* Ba2O6TaTl (space group Fm-3m), same cell size and shape as Ra2TlTaO6: DFT (r2SCAN) mean distance to the nearest neighbour 2.226 Å, mean distance from the Ba site to its 12 nearest neighbours 3.014 Å
* BaSn2SrZn2 (space group P-3m1): HSE12 lowest optical phonon at the zone centre (negative if imaginary) 60.51 cm⁻¹
* As2BaLi4 (space group R-3m): vdW-DF-cx calculated band gap 0.62 eV
* Zn4SSeTe2 (space group P3m1): DFT (PBEsol) electron effective mass 0.10 electron masses
* Cu2MgSe3SnTe (space group Cm): AK13 calculated smallest direct gap 0.540 eV
* Hf2Se4TaTe2 (space group C2/m): rVV10 (remark: without LO-TO splitting) highest zone-center phonon 210 cm⁻¹
* Ga3Nb (space group I4/mmm), uniaxially strained by +1.6% along [001]: DFT (PBEsol) energy relative to the unstrained cell 3.087 meV/atom, uniaxial stress, positive in tension 3.944 GPa
* In3GaN2As2 (space group P3m1): DFT (PBEsol) volume 20.0 Å³ per atom
* scheelite-type calcium molybdate (space group I41/a), uniaxially strained by +1% along [001]: r2SCAN+rVV10 calculated smallest direct gap 3.756 eV; vs lab value: unstrained CaMoO4 (tetragonal scheelite, I41/a): band gap 4.5 eV (single crystal, optical absorption)
* NiPd2Ta (space group P4/mmm), biaxially strained by -2.4% in the (001) plane: PET-OMat-S (machine-learned potential) (remark: without LO-TO splitting) highest zone-center phonon 231 cm⁻¹
* BaP2Ti2 (space group I4/mmm): PET-OMat-S (machine-learned potential) elastic constant C44 40.13 GPa, Poisson's ratio (Hill average) 0.243, longitudinal speed of sound in a polycrystal 4.894 km/s, transverse speed of sound in a polycrystal 2.850 km/s, elastic Debye temperature 334.2 K
* Pt3Ni2Au (space group P4/mmm): DFT (PBEsol) formation energy -0.03 eV per atom